Computed values

Within AM05, D019 Fe3Sn (space group P6_3/mmc, no. 194) is found to have a magnetic moment of 1.76 μB per atom. Experiment gives it a saturation moment per atom of 1.7 μB (single crystal, 2 K, SQUID magnetometry).

Zr2CoRh (space group P4/mmm, no. 123) was studied in PBEsol+SOC, where its magnetic moment equals 0.26 μB per atom.

Within rVV10, FeCo2NiN (space group P4/mmm, no. 123) (constrained to the FeCo2PdN lattice) is found to have a magnetic moment of 1.25 μB per atom.

Fe2CrCSn (space group P4/mmm) (+3% uniaxial strain along [001]) was studied in DFT-PBEsol, where its magnetic moment equals 0.54 μB per atom.

Within TASK, InGa3VSb5 (space group R3m, no. 160) is found to have a magnetic moment of 0.21 μB per atom.

Within TPSS, CoPt3 (space group Pm-3m, no. 221) (+1.2% shear, axes [110] and [001]) is found to have a magnetic moment of 0.73 μB per atom. In experiments on unstrained Co0.25Pt0.75 (Pm-3m), the saturation moment per atom is 0.61 μB.

YScCu (space group I4mm, no. 107) (constrained to the YScAg lattice) was studied in LAK, where its magnetic moment equals 0.00 μB per atom.

Within DFT-r2SCAN, Fe4Pt4AlGa (space group P2/m, no. 10) is found to have a magnetic moment of 1.29 μB per atom.

Mn5Cu (space group Cmmm, no. 65) was studied in DFT-PBEsol (remark: doubtful), where its magnetic moment equals 0.17 μB per atom.

Within DFT-r2SCAN, LuCoPO (space group P4/nmm, no. 129) (-0.75% equibiaxial strain in (001)) is found to have a magnetic moment of 0.12 μB per atom.

Co3Si (space group Fm-3m, no. 225) was studied in DFT-HSE06, where its magnetic moment equals 1.14 μB per atom.

AlB2-type MnB2 was studied in WC, where its magnetic moment equals 0.00 μB per atom. When MnB2 (P6/mmm) is measured, the saturation moment per atom is 0.19 μB (per Mn atom, corrected for Mn3B4 impurity).

Within optB86b-vdW, Sn2MoSiO6 (space group R3, no. 146) is found to have a magnetic moment of 0.20 μB per atom.

Co3Nb2O8 (space group P-1, no. 2) was studied in DFT-PBEsol (remark: doubtful: two programs disagree under PBEsol), where its magnetic moment equals 0.69 μB per atom.

Ir2Cu2Ni (space group C2/m) was studied in HSE03, where its magnetic moment equals 0.16 μB per atom.

Ce2NBi (space group P4/nmm, no. 129) was studied in DFT-PBEsol, where its magnetic moment equals 0.40 μB per atom.